At the HSE06 hybrid DFT level, Sn<sub>2</sub>AuNi<sub>2</sub> (P3m1) (at a pressure of 9 GPa) shows a volume of 16 Å³/atom.

Measurements on Zn2GeO4 (R-3) find a volume of 13.41 Å³/atom (diffraction). According to DFT (PBEsol), cubic spinel zinc germanate (Fd-3m) has a volume of 10 Å³/atom.

According to DFT (PBEsol), Ca2AgY (P4mm) (on the lattice of Ca2MgY) has a density of states within about 0.2 eV of the Fermi level of 1.132 states/eV per atom, a mean Fermi velocity of 2.417 10⁵ m/s, a Drude plasma energy (mean over directions) of 2.776 eV, a Drude plasma energy (in the basal plane) of 2.570 eV, a Drude plasma energy (along c) of 3.150 eV and a resistivity times mean free path, ρλ (mean over directions) of 21.00 10⁻¹⁶ Ω m².

According to LDA (VWN), VSe (vanadium monoselenide) (Pnma) has a density of states within about 0.4 eV of the Fermi level of 0.855 states/eV per atom.

At the DFT (PBEsol) level, TaNb4VC3 (P3m1) (remark: doubtful: the k-mesh, or the interpolation on it, may be too coarse) shows a density of states within about 0.2 eV of the Fermi level of 0.433 states/eV per atom.

According to r2SCAN meta-GGA, In2AlP2As (I-4m2) (-1.6% biaxial strain in the (001) plane) has a volume of 24 Å³/atom.

At the r2SCAN+rVV10 level, Cu<sub>3</sub>Ni (P4/mmm) shows a density of states within about 0.2 eV of the Fermi level of 0.530 states/eV per atom, a mean Fermi velocity of 5.312 10⁵ m/s, a Drude plasma energy (mean over directions) of 6.620 eV, a Drude plasma energy (in the basal plane) of 6.657 eV, a Drude plasma energy (along c) of 6.545 eV and a resistivity times mean free path, ρλ (mean over directions) of 7.025 10⁻¹⁶ Ω m².

At the DFT (PBEsol) level, InYN<sub>2</sub> (P3m1) shows a volume of 17 Å³/atom.

According to HSE06 hybrid DFT, GaLi<sub>2</sub>F<sub>5</sub> (P4/mmm) (remark: without LO-TO splitting) has a top optical phonon of 685 cm-1.

At the r2SCAN meta-GGA level, AgLaOSe (P4/nmm) (+2% strain along the [001] axis, no transverse cell relaxation) shows a lowest optical phonon at the zone centre (negative if imaginary) of 35.96 cm⁻¹, a mean electronic relative permittivity of 6.670 and a long-wavelength refractive index (mean over directions) of 2.583.

According to r2SCAN+rVV10, τ-manganese aluminum has a volume of 13 Å³/atom.

At the HSE06 hybrid DFT level, ZnCu<sub>2</sub>GeTe<sub>4</sub> (I-4) (-1% biaxial strain parallel to (001)) shows a computed band gap of 0.7 eV.